DFT results

Compound, Symmetry, Case, observed, Theory, Remark, Result
NaBiSSe, R3m, "(11-20) surface, 8.2 Å film", -, PBE+D3(BJ), -, calculated smallest direct gap 1.853 eV
MgHg2 intermetallic, I4/mmm, "(110) facet, 10.8 Å thick film", -, PBEsol, -, surface energy 0.39 J/m2
CaBrCl, P2/m, "(110) facet, 7.1 Å thick film", -, LDA, -, electron affinity 2.51 eV
SiO2, P1, "F substituting for O (site 1 of 8), 1 in 16", -, SevenNet-0 (machine-learned potential), -, substitution energy 2.17 eV
SrMgSnZrO6, I-4, -, -, PBE, -, mean electron effective mass 0.38 m_e
lead fluoride PbF4, I4/mmm, "two-dimensional (2D) nanosheet, 2 ML", -, r2SCAN+rVV10, -, electron affinity 8.22 eV
cadmium telluride CdTe, -, "thin (110)-oriented layer, t ≈ 9 Å, outermost Te atoms replaced with Se", -, HSE06@PBE, -, calculated smallest direct gap 1.718 eV
InSi2TaO8, I-4m2, "neutral O self-interstitial (O_i), 36-atom supercell, elemental reference states", -, BLYP, doubtful: it includes the strain energy of another functional's geometry, formation energy 2.61 eV
ordered InP0.5Sb0.5, R3m, -, -, PET-OMAD-S (machine-learned potential), -, volume 29.8 Å³/atom
monoclinic ZrO2, P2_1/c, "(001) facet, 5.3 Å thick film", bulk ZrO2 (P21/c): band gap = 5.3 eV, HSEsol, "doubtful: the cells may differ in a second way, such as a distortion that only some of them made, so their differences needn't come from the stated change", calculated band gap 5.43 eV
ordered In0.5Ga0.5Sb, P-4m2, -, -, PBE, -, lattice constant a 4.544 Å; lattice constant c 19.32 Å
tungsten carbide WC, F-43m, -, "WC (P-6m2): volume = 10.38 Å³/atom (300 K, diffraction)", PET-OMat-S (machine-learned potential), -, volume 13.0 Å³/atom
LiVOS, R3m, -, -, PBEsol, -, lattice constant a 2.953 Å; lattice constant c 17.48 Å; density 3.997 g/cm³; mean distance to the nearest neighbour 2.093 Å; shortest distance between two atoms 1.999 Å
zinc-blende SiGe, F-43m, "(110) surface, 3.9 Å film, hydrogen-capped", -, PBEsol, -, surface energy relative to the bulk and H2 molecules 0.235 J/m²
Li2IrIn intermetallic, F-43m, "neutral Ir vacancy (V_Ir), 32-atom supercell, elemental reference states", -, WC, doubtful: it includes the strain energy of another functional's geometry, formation energy 0.35 eV
Co2Cu2Al intermetallic, I4/mmm, "(001) facet, 21.9 Å thick film", -, PBE, -, work function 4.46 eV